NiMo3Ta2 in #166, keeping the Ta2V3Ni lattice / PBEsol / bulk resistivity at room temperature 45.2 micro-ohm cm
BaCd2 in Fd-3m / PBEsol / bulk resistivity at room temperature 93.1 micro-ohm cm
Zn2AuRu in #225, keeping the RuCuZn2 lattice / r²SCAN / bulk resistivity at room temperature 3.5 micro-ohm cm
face-centered cubic Au, uniaxially strained by +2% along [110] / r²SCAN / bulk resistivity at room temperature 2.9 micro-ohm cm; vs experiment: unstrained Au (fcc, Fm-3m): resistivity = 2.35 μΩ cm (293 K)
MoV2TaP4 in #25 / r²SCAN / bulk resistivity at room temperature 36.1 micro-ohm cm
Zn2SrGe2 in #164 / PBEsol / bulk resistivity at room temperature 35.3 micro-ohm cm; vs experiment: Zn2SrGe2 (I4/mmm): resistivity = 53.6 μΩ cm (single crystal, in the basal plane, 295 K, four-probe)
Ag4V3 in #191 / PBEsol / bulk resistivity at room temperature 42.3 micro-ohm cm
SnIrSc in #216 / r²SCAN / bulk resistivity at room temperature 59.6 micro-ohm cm
TiNbMoGa in P4mm / PBEsol / bulk resistivity at room temperature 27.1 micro-ohm cm
MoTa2Ti in #225 / PBEsol / bulk resistivity at room temperature 19.9 micro-ohm cm
Hf2CAs in #160 / r²SCAN / bulk resistivity at room temperature 41.6 micro-ohm cm
Mo2N in #59 / PBEsol / bulk resistivity at room temperature 22.9 micro-ohm cm